DFT results

Q: What does r2SCAN meta-GGA give for Ta4NbGe3 (I4/mcm, no. 140)?
A: The density is 13.03 g/cm³, the energy above competing phases is 29 meV/atom, the cohesive energy is 6.65 eV/atom and the states at Fermi level is 0.42 per eV per atom.

Task: estimate the r2SCAN meta-GGA result for a (011)-oriented surface of RuRh (Pmma, no. 51).
Answer: surface energy 2.75 J/m2

Task: estimate the r2SCAN meta-GGA result for a (110)-oriented surface of Heusler Ni2HfAl (Fm-3m, no. 225) (no spin).
Answer: work function 4.10 eV

Task: estimate the r2SCAN meta-GGA result for the (010) surface of Cu2ZnSnTe3Se (Cm).
Answer: surface energy 0.38 J/m2

Q: What does r2SCAN meta-GGA give for LaMgPd (P-62m, no. 189)?
A: The bulk modulus is 63 GPa.

Q: What does r2SCAN meta-GGA give for a neutral missing N atom in Sc3ZrN4 (Pm-3m, no. 221)?
A: The change of the net moment by a vacancy is 0.00 μB.

Q: What does r2SCAN meta-GGA give for V16SbSe15 (Cm)?
A: The density is 5.91 g/cm³, the cohesive energy is 4.58 eV/atom and the states at Fermi level is 0.275 per eV per atom.

Task: estimate the r2SCAN meta-GGA result for Ba2ZnF6 (I4/mmm, no. 139).
Answer: density 5.56 g/cm³, energy above competing phases 4 meV/atom and cohesive energy 4.87 eV/atom

Q: What does r2SCAN meta-GGA give for Mo2IrB2 (Pnnm, no. 58)?
A: The density is 12.04 g/cm³, the energy above competing phases is 43 meV/atom, the cohesive energy is 6.58 eV/atom and the states at Fermi level is 0.47 per eV per atom.

Q: What does r2SCAN meta-GGA give for an isolated Al solute atom in Ta5B6 (Cmmm, no. 65)?
A: The heat of solution of Al is 0.79 eV, the heat of solution of Al at saturation is 0.84 eV and the change of volume by one atom of Al is -2.6 Å³.

Q: What does r2SCAN meta-GGA give for a (103)-oriented surface of T′-La2PdO4 (remark: on (103), with the saddle 0.25 eV below the gas)?
A: The barrier to splitting gaseous H2 in r2SCAN is 0 eV.

Measurements on CuBe (Pm-3m) find a volume of 9.82 Å³/atom (diffraction).
Q: What does r2SCAN meta-GGA give for B2 CuBe?
A: The volume is 9.6 Å³/atom.